DFT results

compound, space group, case, functional, remark, result, experimental value
rhombohedral Mg2InSbO6, "R3, #146", -, r²SCAN, -, calculated widest gap near the Fermi level 3.083 eV; calculated gap between filled and empty levels 3.083 eV, -
Ba2CaPd3O6, Fmmm, -, HSE, -, calculated widest gap near the Fermi level 3.138 eV; calculated gap between filled and empty levels 3.138 eV, -
monoclinic ordered BeSiP1.5As0.5, "C2, #5", "antimony-on-arsenic substitution, sublattice concentration 1/6", HSE, -, calculated widest gap near the Fermi level 1.625 eV; calculated gap between filled and empty levels 1.625 eV, -
Mn2CuAs2O8, P-1, -, PBE0-1/3, doubtful, calculated widest gap near the Fermi level 4.657 eV, -
In2Al2AsSb3, P-4m2, "neutral As-on-Sb antisite (next to 4 In), 32-atom cell", HSE, -, calculated widest gap near the Fermi level 0.708 eV; calculated gap between filled and empty levels 0.708 eV, -
defect stannite ZnGa2Se4, -, "germanium-on-gallium substitution, sublattice concentration 1/10", HSE, -, calculated widest gap near the Fermi level 1.064 eV; calculated gap between filled and empty levels 0.330 eV; net spin moment of the cell 1 μB; largest spin moment on one atom 0.146 μB, "undoped ZnGa2Se4 (defective stannite, I-42m): band gap = 2.32 eV (single crystal, 298 K, optical absorption)"
monoclinic InGaAl4Sb6, "Pm, #6", "neutral aluminum antisite on the indium site, cell size N_atoms = 48", r²SCAN+rVV10, -, calculated widest gap near the Fermi level 1.077 eV; calculated gap between filled and empty levels 1.077 eV, -
cuprite Cu2O, -, "germanium-on-copper substitution, Ge doping level: 6.25%", r²SCAN, "doubtful: the moment doesn't fit the electron count, so bands are partly filled on this k-mesh", calculated widest gap near the Fermi level 0.320 eV; calculated gap between filled and empty levels 0.000 eV, "undoped Cu2O (cuprite, Pn-3m): band gap = 2.17 eV (single crystal, 1.2 K, optical absorption)"